Task: estimate the MACE-MPA-0 (machine-learned potential) result for HfWO$_{5}$ (Pm).
Answer: mean atomic volume 13.5 Å^3/atom

Task: estimate the PET-OMat-S (machine-learned potential) result for Pb$_{7}$S$_{4}$Se$_{3}$ (R$\bar{3}$m) (R$\bar{3}$m-type order, 29% pairs of dissimilar atoms).
Answer: formation energy -0.56 eV atom⁻¹

Task: estimate the LDA result for wurtzite indium(III) antimonide (P6$_{3}$mc).
Answer: shear modulus (VRH average) 21.80 GPa, Young's modulus (Voigt–Reuss–Hill average) 56.54 GPa, elastic tensor component C$_{11}$ 77.73 GPa, elastic tensor component C$_{12}$ 33.95 GPa, elastic tensor component C$_{13}$ 25.54 GPa and elastic tensor component C$_{33}$ 91.42 GPa
In the lab, InSb (zincblende, F-43m) shows a shear modulus of 24.2 GPa (isotropic polycrystal average) and a Young's modulus of 61.9 GPa (isotropic polycrystal average).

Task: estimate the PET-MAD-S 1.6+D3(BJ) (machine-learned potential) result for BaSnO3 (Imma) (-0.8% uniaxial strain along [001]).
Answer: mean atomic volume 13.9 Å^3/atom
Experiment gives unstrained BaSnO3 (Pm-3m) a volume of 13.87 Å³/atom (diffraction).

Q: What does GGA-PBEsol give for K$_{3}$TaNb$_{2}$O$_{9}$ (Cmmm) ([010] axis strained uniaxially by +1%)?
A: The mean atomic volume is 12.7 Å^3/atom.

Q: What does PBE+D3(BJ) give for InCuH$_{2}$O$_{2}$ (P$\bar{4}$m2) (under an applied pressure of 4 GPa)?
A: The mean atomic volume is 10.3 Å^3/atom.

Task: estimate the GGA-PBE result for ScYGaN3 (P3m1) (on the lattice of ScInGaN3).
Answer: calculated lowest direct bandgap 1.757 eV

Q: What does revPBE give for LaMn$_{2}$Ag$_{3}$ (P6/mmm)?
A: The calculated E$_{gap}$ is 0.00 eV.

Task: estimate the GGA-PBEsol result for HfZr$_{3}$O$_{8}$ (Amm2) ([100] axis strained uniaxially by +1%).
Answer: calculated lowest direct bandgap 4.139 eV

Q: What does GLLB-SC give for Ge$_{2}$Bi$_{2}$Te$_{5}$ (Cm) (+1% equibiaxial strain in (010))?
A: The calculated E$_{gap}$ is 0.68 eV.

Task: estimate the GGA-PBEsol result for bcc tungsten.
Answer: K$_{0}$ 327 GPa
As measured, it has a bulk modulus of 310 GPa (bcc, 298 K).

Q: What does Stillinger-Weber (force field) give for Cd$_{5}$STe$_{4}$ (R3m) ([11$\bar{2}$0] axis strained uniaxially by -0.8%)?
A: The strain energy per atom is 0.390 meV/atom and the uniaxial tensile stress (negative in compression) is -0.471 GPa.

Q: What does rev-vdW-DF2 give for VSn$_{2}$S$_{6}$ (P$\bar{3}$m1) ([0001] axis strained uniaxially by +1.5%)?
A: The magnetic moment per atom is 0.11 Bohr magnetons per atom.

Task: estimate the GGA-PBE result for Sb$_{2}$RuFeO$_{6}$ (C2/m) (under an applied pressure of 5 GPa).
Answer: largest Fe–ligand distance in the first coordination shell 2.008 Å and volumetric change -4.109 %

Task: estimate the GGA-PBE result for KPdIn (F$\bar{4}$3m) (under an applied pressure of 1.5 GPa).
Answer: unit-cell parameter a 6.925 Å, mass per unit volume 5.208 g/cm3 and nearest-neighbor distance averaged over all atoms 2.998 Å

Task: estimate the GGA-PBE result for Ba$_{2}$ScTaO$_{6}$ (P4/mmm) (+1% equibiaxial strain in (110)) (remark: without LO-TO splitting).
Answer: highest phonon wavenumber at q = 0 (without LO–TO splitting) 696 cm⁻¹

Task: estimate the MS2 result for Lu$_{2}$CrN$_{2}$O$_{2}$ (P$\bar{6}$m2) (under an applied pressure of 3 GPa).
Answer: mean atomic volume 11.9 Å^3/atom

Q: What does GGA-PBEsol give for Pb2GaNbO6 (P4/mmm) (on the lattice of Pb2InNbO6)?
A: The nearest-neighbor distance averaged over all atoms is 2.161 Å and the mean bond length between the Ga site and its 6 nearest neighbours is 2.062 Å.

Task: estimate the HSE06@PBE result for CuPt-ordered Ga$_{2}$PAs.
Answer: calculated lowest direct bandgap 1.475 eV
As measured, GaP0.5As0.5 (alloy, F-43m) has a smallest direct gap of 2.04 eV (polycrystal, 1e+17 carriers per cm³, 300 K, electroreflectance).

Q: What does PW91 give for K$_{2}$NiO$_{2}$ (I4/mmm) (-1.2% equibiaxial strain in (001)) (remark: without LO-TO splitting)?
A: The highest phonon wavenumber at q = 0 (without LO–TO splitting) is 796 cm⁻¹.

Q: What does PBE+D3(BJ) give for MgSn$_{2}$ZnO$_{4}$ (P4/nmm) (under an applied pressure of 3 GPa)?
A: The mean atomic volume is 13.8 Å^3/atom.

Task: estimate the AM05 result for Hg5STe4 (I4/mmm).
Answer: θ$_{D}$ from the mean sound velocity 182.3 K

Task: estimate the MACE-MPA-0 (machine-learned potential) result for Sr2Zr2OSe5 (Amm2) (remark: without LO-TO splitting).
Answer: highest phonon wavenumber at q = 0 (without LO–TO splitting) 545 cm⁻¹

Q: What does HSE06@PBE give for a sheet of Hf2Se3S?
A: The ionization energy is 6.02 eV.

Task: estimate the PBE+D3(BJ) result for PbSb2O6-type SrSb2O6 (P-31m) (+3% biaxial strain in the (0001) plane).
Answer: strain energy per atom 20.35 meV/atom and mean in-plane normal stress in the tension-positive convention 7.066 GPa

Task: estimate the SevenNet-0 (machine-learned potential) result for Fe$_{5}$CoPtNi (P4/mmm).
Answer: formation energy -0.07 eV atom⁻¹

Task: estimate the PBE+U result for KPdFeF$_{5}$ (Imma).
Answer: maximum atom-resolved spin moment 3.790 μB

Q: What does mBJ give for Ta2O5 (Pmm2)?
A: The average electron effective mass is 0.71 m_e.

Task: estimate the r²SCAN result for TaV$_{3}$O$_{8}$ (Amm2) ([010] axis strained uniaxially by +1%).
Answer: DOS within ~0.4 eV of E$_{F}$ 0.290 states/eV per atom, electron spin polarization in an energy window around E$_{F}$ 99.91 % and maximum atom-resolved spin moment 1.694 μB

Q: What does PET-OMat-S (machine-learned potential) give for InTe (Fm-3m) (at 0.5 GPa)?
A: The mean atomic volume is 30.8 Å^3/atom.
In the lab, InTe (Fm-3m) at ambient pressure shows a volume of 29.22 Å³/atom (diffraction).

Task: estimate the r²SCAN result for InAu$_{2}$Sb$_{3}$ (Imm2).
Answer: calculated E$_{gap}$ 0.00 eV

Task: estimate the GGA-PBEsol result for HfNbIr2O8 (C2/m).
Answer: DOS within ~0.4 eV of E$_{F}$ 0.310 states/eV per atom, shear modulus (VRH average) 78.85 GPa and Young's modulus (Voigt–Reuss–Hill average) 215.2 GPa